First-principles data

According to r²SCAN+U, CsCrF6 in R-3 has a volume of 16.8 Å3/atom. At the DFT (PBE) level, RbCr2O4 in P21/m shows a volume of 14.3 Å3/atom. According to HSE06 hybrid DFT, F2LaLiTe in #160 has a volume of 18.9 Å3/atom. At the r²SCAN+U level, RbAgMnI4 in I-4 shows a volume of 43.0 Å3/atom. According to r2SCAN meta-GGA, BiPd2Rb in #166 has a volume of 29.5 Å3/atom. At the r²SCAN+D4 level, ClO in #2 shows a volume of 20.9 Å3/atom. According to r2SCAN meta-GGA, Mn6FeGaN2 in Fm-3m has a volume of 12.1 Å3/atom. According to r2SCAN meta-GGA, Cu2GaLi7 in #74 has a volume of 14.9 Å3/atom. At the r2SCAN meta-GGA level, K2NiF4-type F4FeK2 shows a volume of 15.9 Å3/atom. According to r2SCAN meta-GGA, SnF3 in Pm-3m (no spin) has a volume of 19.4 Å3/atom. According to r2SCAN meta-GGA, Au2BiIn2 in #164 (spin-unpolarized) has a volume of 25.1 Å3/atom. At the r2SCAN meta-GGA level, AsNa3 in #194 shows a volume of 24.7 Å3/atom. Experiment gives AsNa3 (P63/mmc) a volume of 25.17 Å³/atom (diffraction). According to r²SCAN+rVV10, Cl6CuK2Pd in #11 has a volume of 29.7 Å3/atom. At the r2SCAN meta-GGA level, C3Ni2Ta2Ti in #139 shows a volume of 11.0 Å3/atom. At the r2SCAN meta-GGA level, B2HfO6Pb in #148 shows a volume of 12.3 Å3/atom. According to r2SCAN meta-GGA, B12BeC2 in #166 has a volume of 7.4 Å3/atom. At the HSE06 hybrid DFT level, NaO2Sb in #15 shows a volume of 16.4 Å3/atom. According to r2SCAN meta-GGA, KFeO3 in P4mm has a volume of 12.8 Å3/atom. At the r²SCAN+rVV10 level, CuNaTe in #129 shows a volume of 22.1 Å3/atom. Experiment gives CuNaTe (P4/nmm) a volume of 22.73 Å³/atom (diffraction). According to r²SCAN+rVV10, Cs2HfTe3 in #15 has a volume of 43.8 Å3/atom. At the r2SCAN meta-GGA level, ZrAs in Fm-3m shows a volume of 20.3 Å3/atom. When ZrAs (P63/mmc) is measured, the volume is 20.16 Å³/atom (diffraction). According to r²SCAN+rVV10, spinel Co2TiO4 in Fd-3m has a volume of 10.5 Å3/atom. At the DFT (PBE) level, Li3O4V in #121 shows a volume of 10.9 Å3/atom. Experiment gives Li3O4V (Pmn21) a volume of 10.65 Å³/atom (diffraction). According to HSE06 hybrid DFT, K3Na(SO4)2 in P-3m1 has a volume of 14.9 Å3/atom. When it is measured, the volume is 14.59 Å³/atom (diffraction).